Calculated properties

We ran BEEF-vdW on a rhodium dopant on a magnesium site in MgO [Fm-3m, cubic] (1 in 27) and found that its computed widest gap in the density of states around EF is 1.167 eV and its computed electronic gap between occupied and empty levels is 0.673 eV. Experiment gives undoped MgO (Fm-3m) a band gap of 7.7 eV (direct, optical).

We ran DD-r2SCANH on Zn substituting for Li (site 1 of 2) in Li2PbGeCl6 [R3] (1 in 6) and found that its computed widest gap in the density of states around EF is 3.025 eV, its computed electronic gap between occupied and empty levels is 2.347 eV, its total magnetization of the cell is 1 μB and its maximum local spin moment is 0.406 μB.

We ran r2SCAN meta-GGA on Y2Sc2GaN5 [R3m, rhombohedral] and found that its computed widest gap in the density of states around EF is 0.764 eV and its computed electronic gap between occupied and empty levels is 0.764 eV.

We ran CAM-B3LYP on BaSr5TiO8 [P4/mmm, tetragonal] (middle pair) and found that its computed widest gap in the density of states around EF is 7.092 eV and its computed electronic gap between occupied and empty levels is 7.092 eV.

We ran HSE06 hybrid DFT on Ba4NiSbO8 [Cmmm, orthorhombic] (remark: doubtful) and found that its computed widest gap in the density of states around EF is 1.592 eV.

When Cd4GeSiO8 [P2/m] is calculated with RS-DDH, the computed widest gap in the density of states around EF is 2.582 eV and the computed electronic gap between occupied and empty levels is 2.582 eV.

When a niobium dopant on a silicon site (site 1 of 2) in two-layer pseudowollastonite (CaSiO3) (1 in 6) is calculated with HSE06 hybrid DFT, the computed widest gap in the density of states around EF is 3.417 eV, the computed electronic gap between occupied and empty levels is 2.461 eV and the total magnetization of the cell is 1 μB.

When a tantalum dopant on a hafnium site (site 2 of 2) in Hf3Pd4Bi2Sb2 [Fmm2, orthorhombic] (1 in 9) is calculated with r2SCAN+D3(BJ)-ATM, the computed widest gap in the density of states around EF is 0.321 eV and the computed electronic gap between occupied and empty levels is 0.000 eV.

We ran HSE12s on Cs2CdNiF6 [Fm-3m, cubic] (remark: not the ground state) and found that its computed widest gap in the density of states around EF is 6.381 eV, its computed electronic gap between occupied and empty levels is 6.381 eV and its maximum local spin moment is 1.831 μB.

We ran HSE06 hybrid DFT on a neutral sulfur-on-selenium antisite (site 1 of 4) in Cd6SSe4Te [Cm, monoclinic] (36-atom cell) and found that its computed widest gap in the density of states around EF is 1.298 eV and its computed electronic gap between occupied and empty levels is 1.298 eV.

When a vanadium dopant on a zinc site (site 3 of 3) in tetragonal Zn3P2 (1 in 24) is calculated with evGW0@r2SCAN (remark: doubtful), the computed widest gap in the density of states around EF is 0.441 eV and the computed electronic gap between occupied and empty levels is 0.441 eV. Experiment gives undoped Zn3P2 (P42/nmc) a band gap of 1.5 eV (300 K, direct).

We ran optPBE-vdW on Li substituting for Al in chalcopyrite AgAlSe2 [I-42d] (1 in 8) (remark: doubtful: the moment doesn't fit the electron count, so bands are partly filled on this k-mesh) and found that its computed widest gap in the density of states around EF is 1.179 eV and its computed electronic gap between occupied and empty levels is 0.000 eV. When undoped AgAlSe2 (chalcopyrite, I-42d) is measured, the band gap is 2.55 eV.

We ran HSE06 hybrid DFT on a nitrogen dopant on a phosphorus site (site 4 of 5) in Ga5AlP5As [P1, triclinic] (1 in 10) and found that its computed widest gap in the density of states around EF is 0.562 eV and its computed electronic gap between occupied and empty levels is 0.562 eV.

When an oxygen dopant on a sulfur site in AgCd2TlS4 [I-42m, tetragonal] (1 in 16) is calculated with HSE06 hybrid DFT (remark: doubtful), the computed widest gap in the density of states around EF is 1.044 eV.

When C substituting for P (site 4 of 7) in In4Al3P7 [R3m] (1 in 21) is calculated with HSE06 hybrid DFT, the computed widest gap in the density of states around EF is 1.589 eV and the computed electronic gap between occupied and empty levels is 0.000 eV.

When monoclinic ZrO2 is calculated with B1WC, the computed widest gap in the density of states around EF is 5.058 eV and the computed electronic gap between occupied and empty levels is 5.058 eV. Experiment gives it a band gap of 5.5 eV.

When the neutral tellurium vacancy (5-fold site) in Sc2Te3 [P-1, triclinic] (30-atom cell) is calculated with DD-r2SCANH (remark: doubtful: the moment doesn't fit the electron count, so bands are partly filled on this k-mesh), the computed widest gap in the density of states around EF is 0.615 eV, the computed electronic gap between occupied and empty levels is 0.000 eV, the total magnetization of the cell is 1 μB and the maximum local spin moment is 0.131 μB.

When stannite-type Cu2HgSiTe4 is calculated with HSEsol, the computed widest gap in the density of states around EF is 0.750 eV and the computed electronic gap between occupied and empty levels is 0.750 eV.

When the neutral selenium vacancy (next to 1 As) in a sheet of AsSe2 (30-atom cell) is calculated with HISS, the computed widest gap in the density of states around EF is 1.909 eV and the computed electronic gap between occupied and empty levels is 1.909 eV.

We ran DD-RSH-CAM on Rb2Li2ZrTe4 [C2, monoclinic] and found that its computed widest gap in the density of states around EF is 3.164 eV and its computed electronic gap between occupied and empty levels is 3.164 eV.

When Se substituting for Cd in CdSiP2 [I-42d] (1 in 10) is calculated with HSE06 hybrid DFT, the computed widest gap in the density of states around EF is 1.873 eV and the computed electronic gap between occupied and empty levels is 1.873 eV. As measured, undoped CdSiP2 (chalcopyrite, I-42d) has a band gap of 2.2 eV (0 K).

We ran HSE06 hybrid DFT on a phosphorus dopant on an oxygen site (site 3 of 6) in Cd3In2O6 [R3m, rhombohedral] (5.56% P) and found that its computed widest gap in the density of states around EF is 0.880 eV, its computed electronic gap between occupied and empty levels is 0.880 eV, its total magnetization of the cell is 1 μB and its maximum local spin moment is 0.408 μB.

When the neutral tellurium vacancy in CsRbTe [P4/nmm, tetragonal] (24-atom cell) is calculated with RS-DDH (remark: doubtful), the computed widest gap in the density of states around EF is 1.822 eV.

We ran optB86b-vdW on a chlorine dopant on a sulfur site (site 3 of 3) in TiSn3S7Se [R3m, rhombohedral] (1 in 14) and found that its computed widest gap in the density of states around EF is 0.435 eV and its computed electronic gap between occupied and empty levels is 0.000 eV.